Calculated properties

Crystal  Symmetry  System  Method  Remark  Calculated band gap Eg [eV]  experimental value
M-YTaO4  -  -  HSE  -  5.71  optical gap 5.0 eV (single crystal, absorption edge from Tauc plots of polarized transmittance)
orthorhombic Zn2VN3  No. 36  -  DD-r²SCANH with spin-orbit coupling  -  2.33  Zn2VN3 (alloy, P63mc): band gap 2.15 eV (film, optical transmittance edge)
tetragonal AuIn5Se8  No. 111  -  r²SCANh  -  0.95  -
SnBi  I-4m2  -  r²SCAN+rVV10  -  0.00  -
rhombohedral PbMg(BO3)2  No. 148  -  HSE  -  3.67  -
AgPd2F5  C2/m  -  r²SCAN+rVV10  -  0.75  -
rhombohedral La4Ti3O12  No. 148  -  DD-r²SCANH with spin-orbit coupling  -  5.00  band gap 3.9 eV (powder, diffuse reflectance)
Mg2HgSe3  Cc  -  DD-RSH-CAM with spin-orbit coupling  -  2.67  -
Mo20ZnB11  P422  no spin  r²SCAN  -  0.00  -
orthorhombic NiSeO4  No. 63  -  r²SCAN+U  -  3.24  -
tetragonal SrNd2Al2O7  No. 139  -  r²SCAN  4f levels left out  3.76  -
Mg2CdTe3  Cc  -  HSE  -  2.64  -
rocksalt TaC  -  -  r²SCAN+rVV10  -  0.00  -
cubic Zr4MoZn3  No. 229  -  r²SCAN  -  0.00  -
trigonal ordered Sn0.75Si0.25O2  No. 154  -  r²SCAN  -  2.73  -
triclinic BiGa7Nb8O32  No. 1  nonmagnetic calculation  r²SCANh  -  3.95  -
hexagonal Al5C3N  No. 186  -  r²SCAN  -  1.15  Al5C3N (alloy, P63/mmc): band gap 2.2 eV
orthorhombic CaZn7Sn16O40  No. 42  -  r²SCANh  -  2.67  -
orthorhombic Ba7Al4Ge9  No. 42  -  r²SCAN+rVV10  -  0.00  -
Ca7HgTa32O88  P312  -  HSE  -  4.39  -
tetragonal CaTe3  No. 113  -  HSE  -  1.13  -
(H3O)4HfRuF12  P-1  -  r²SCAN+rVV10  -  0.82  -
W2O5  P2/m  -  r²SCAN+U+rVV10  -  0.00  -
tetragonal PtVO4  No. 109  -  HSE  -  2.08  -